Computed values

Ni2SiO4 [Pnma] | r²SCAN | calculated band gap E$_g$ 2.6 eV
Al3NbO4(PO4)2 [C2221] | DD-r²SCANH with spin-orbit coupling | calculated band gap E$_g$ 9.9 eV
monoclinic K$_{15}$N$_{16}$O$_{16}$ClF$_{32}$ [Cm] | r²SCANh | calculated band gap E$_g$ 3.4 eV
triclinic CsCuTeS$_7$ [P$\bar{1}$] | r²SCAN+rVV10 | calculated band gap E$_g$ 1.1 eV
titanite-type CaSi$_2$O$_5$ | HSE06 | calculated band gap E$_g$ 7.0 eV
triclinic barium hexathiohypodiphosphate [P$\bar{1}$] | r²SCAN+rVV10 | calculated band gap E$_g$ 3.1 eV; vs measured: Ba2P2S6 (P21/c): band gap 4.3 eV (powder, 295 K, UV-vis diffuse reflectance)
hexagonal Ca$_{23}$PtSb$_8$(BO$_3$)$_8$ [P$\bar{6}$m2] | r²SCANh | calculated band gap E$_g$ 0.8 eV
orthorhombic Sb$_2$SiO$_5$ [Cmc2$_1$] | HSE06 | calculated band gap E$_g$ 4.3 eV